Computed values

At the HSE06+D3 level, layered VLiO2 in R-3m shows a volume of 8.5 Å³/atom.
According to revPBE+D3, alpha-CaF2 has a volume of 13.9 Å³/atom. As measured, CaF2 (Fm-3m) has a volume of 13.59 Å³/atom (diffraction).
At the optB86b-vdW level, rock-salt NaCl shows a volume of 22.1 Å³/atom. In experiments on NaCl (Fm-3m), the volume is 22.42 Å³/atom (295 K, diffraction).
According to PBE+D3, BeI2 in I41/acd has a volume of 32.2 Å³/atom. Experimentally, it has a volume of 33.01 Å³/atom (diffraction).
At the BLYP level, 2-MnP4 in P-1 shows a volume of 15.6 Å³/atom. In the lab, it shows a volume of 14.61 Å³/atom (diffraction).
According to r2SCAN, triclinic KSbSe2 in P-1 has a volume of 31.5 Å³/atom. Experiment gives it a volume of 30.48 Å³/atom (diffraction).
At the vdW-DF3-opt2 level, β-LiAl in Fd-3m shows a volume of 15.8 Å³/atom.
At the BLYP level, orthorhombic Ga2Na2GeS6 in Fdd2 shows a volume of 26.1 Å³/atom. Experimentally, it has a volume of 23.31 Å³/atom (293 K, diffraction).
According to PBE+D3, orthorhombic CdDyCsSe3 in Cmcm has a volume of 30.8 Å³/atom. Experiment gives it a volume of 31.00 Å³/atom (153 K, diffraction).
At the MS2 level, trigonal Na2SO3 in P-3 shows a volume of 13.0 Å³/atom. As measured, Na2SO3 (P-3) has a volume of 13.10 Å³/atom (diffraction).
According to BEEF-vdW, orthorhombic SnMgSrSe4 in Fdd2 has a volume of 30.5 Å³/atom. As measured, SnMgSrSe4 (Fdd2) has a volume of 28.47 Å³/atom (293 K, diffraction).
At the r2SCAN level, orthorhombic Au3Hf in Pmmn shows a volume of 18.0 Å³/atom.